Simulation summary

Crystal & Space group & Case & Method & Remark & Result & lab value \\
\hline
In5GaN6 & P-4m2, tetragonal & - & DFT (PBEsol) & - & volume 14.8 Å^3/atom & - \\
ordered Hf0.5Zr0.5O2 & Pmmn, orthorhombic & [100], [001] shear strain component = +4.5% & DFT (PBEsol) & doubtful & directionally averaged hole effective mass (harmonic mean) 1.596 m_e & - \\
ordered Si0.125Ge0.875 & P-43m, cubic & - & HSE03 & - & computed energy band gap 0.63 eV & - \\
WSnS4 & P-6m2, hexagonal & under biaxial strain of -1.2% in the (0001) plane & hybrid DFT (HSE06) & - & computed energy band gap 0.57 eV & - \\
W3MoSe6Te2 & P-6m2, hexagonal & - & DFT (r2SCAN) & - & computed smallest direct gap 0.563 eV & - \\
YInN2 & P-4m2 & - & PBE0@PBE & - & computed smallest direct gap 3.086 eV & - \\
PbSnS2 & P4mm & - & HSE06@PBE & - & computed energy band gap 0.74 eV & PbSnS2 (Pnma): optical gap 1.05 eV \\
TaVN2 & P-6, hexagonal & - & PW91 & doubtful & N(E) within ~0.4 eV of EF 0.254 states/eV per atom & - \\
Bi3GaBr3 & Pm-3m, cubic & - & DFT (PBEsol) & - & N(E) within ~0.2 eV of EF 0.437 states/eV per atom & - \\
NaGa3Al & P6/mmm, hexagonal & - & PET-MAD-S 1.6 (machine-learned potential) & - & incompressibility 46 GPa & - \\
TiSnS3Se & P3m1 & - & PBE+D3(BJ) & - & formation energy per atom -0.89 eV atom⁻¹ & - \\
α-AuO2F6 & - & pressurized to 8 GPa & DFT (LDA) & - & N(E) within ~0.2 eV of EF 0.740 states/eV per atom & - \\
Al2AsP & P3m1 & - & rSCAN & - & electron effective mass m* 0.33 m_e & - \\
Sc3Y2Al3N8 & Cm, monoclinic & - & MACE-MPA-0 (machine-learned potential) & - & volume 11.6 Å^3/atom & - \\
Sc2In3AlN6 & Cm, monoclinic & under biaxial strain of -3.6% in the (001) plane, other dimensions fixed & DFT (PBE) & - & electron effective mass m* 0.23 m_e & - \\
TeO2 & P43212 & -1.6% biaxial strain in the (001) plane & PET-OMat-S (machine-learned potential) & - & volume 15.3 Å^3/atom & unstrained TeO2 (P41212): volume 14.70 Å³/atom (diffraction) \\